Simulation summary

We ran DFT-r2SCAN on WLi (#51) and found that its calculated density is 9.853 g/cc, its mean NN distance is 2.547 Å, its length of lattice vector a is 4.657 Å, its length of lattice vector b is 2.552 Å, its c is 5.412 Å and its Li-site bond length averaged over the 12 nearest neighbours is 2.891 Å.

When CsK₂Co₂F₉ (#194) is calculated with PBE+U, the highest spin magnetic moment among all atomic sites is 3.230 Bohr magnetons.

We ran DFT-PBEsol on Y₂WO₆ (#68) and found that its mean atomic volume is 12.6 Å³ per atom. When Y2WO6 (P212121) is measured, the volume is 13.01 Å³/atom (diffraction).

We ran DFT-PBE on InScO3 (P3m1) and found that its calculated density is 5.647 g/cc, its mean NN distance is 2.136 Å, its length of lattice vector a is 3.404 Å, its c is 6.088 Å and its In-site bond length averaged over the 7 nearest neighbours is 2.334 Å.

We ran DFT (LDA) on NbTiSe2Te2 (P3m1) and found that its mean atomic volume is 23.0 Å³ per atom.

When SiO₂ (#46) is calculated with DFT-PBEsol (remark: doubtful), the length of lattice vector a is 9.864 Å and the length of lattice vector b is 8.614 Å.

We ran DFT (LDA) on GeS₂ (#137) (under biaxial strain of -4.5% in the (001) plane) and found that its strain energy is 39.45 meV per atom and its mean in-plane normal stress in the tension-positive convention is -7.238 GPa.

We ran DFT-PBEsol on InGa₃N₄ (#115) (under biaxial strain of +2.4% in the (001) plane, other dimensions fixed) and found that its strain energy is 15.45 meV per atom and its mean in-plane normal stress in the tension-positive convention is 8.128 GPa.